Calculated properties

formula  symmetry  theory  average volume per atom [Å^3/atom]  measured
Ti-Nb-In compound TiNb$_{4}$In  Cmmm  r2SCAN meta-GGA  18.2  -
CuAl3Sb2Se2  P-4m2  r2SCAN meta-GGA  25.3  -
niobium telluride (NbTe$_{5}$)  Cmcm  rev-vdW-DF2  31.1  -
As$_{2}$Se$_{2}$Te  C2/m  r2SCAN meta-GGA  27.6  -
SiTeS  P21/c  r²SCAN+D4  28.6  -
LaZn2PN4  I-42m  r²SCAN+rVV10  11.8  -
Cs2MnFe(CN)6  Fm-3m  r2SCAN meta-GGA  18.0  -
bismuth indium telluride (BiInTe)  Pnma  HSEsol  33.9  -
lanthanum vanadium oxide (LaV$_{3}$O$_{9}$)  P2$_{1}$/m  r²SCAN+D4  13.1  -
barium thulium nickel oxide (BaTm$_{2}$NiO$_{5}$)  Immm  r²SCAN+U  13.2  volume 13.41 Å³/atom (diffraction)
ClHOSn  C2/m  r²SCAN+rVV10  17.1  -
As$_{4}$CdGa$_{4}$Se  R3m  HSE06+D3  23.0  -
NiAs-type IrSb  -  r2SCAN meta-GGA  19.5  -
rubidium copper tin telluride (Rb$_{2}$Cu$_{2}$SnTe$_{4}$)  C2/c  r2SCAN meta-GGA  33.4  -
AlB2-type B$_{2}$Mn  -  r2SCAN meta-GGA  7.9  volume 7.92 Å³/atom (diffraction)
TeO3  R-3c  r²SCAN+rVV10  11.3  volume 11.35 Å³/atom (diffraction)
Ga$_{2}$MgN$_{4}$Si  Pmn2$_{1}$  r²SCAN+rVV10  10.9  -
indium telluride (In$_{5}$Te$_{6}$)  C2/m  r²SCAN+rVV10  30.4  -
BaPdSi  P213  GGA-PBEsol  24.3  -
lithium tin selenide (Li$_{3}$Sn$_{4}$Se$_{8}$)  R$\bar{3}$m  r²SCAN+rVV10  23.1  -
O$_{7}$Sc$_{2}$Si$_{2}$  P2$_{1}$/c  r²SCAN+rVV10  11.3  O7Sc2Si2 (C2/m): volume 11.47 Å³/atom (diffraction)
La-Ni-In compound LaNi$_{4}$In$_{6}$  I$\bar{4}$2m  r2SCAN meta-GGA  19.6  -
SrMg5Sb4  P-3m1  r²SCAN+rVV10  27.9  -
Ta-Mn-Al compound Ta$_{2}$MnAl$_{3}$  R$\bar{3}$m  r2SCAN meta-GGA  15.2  -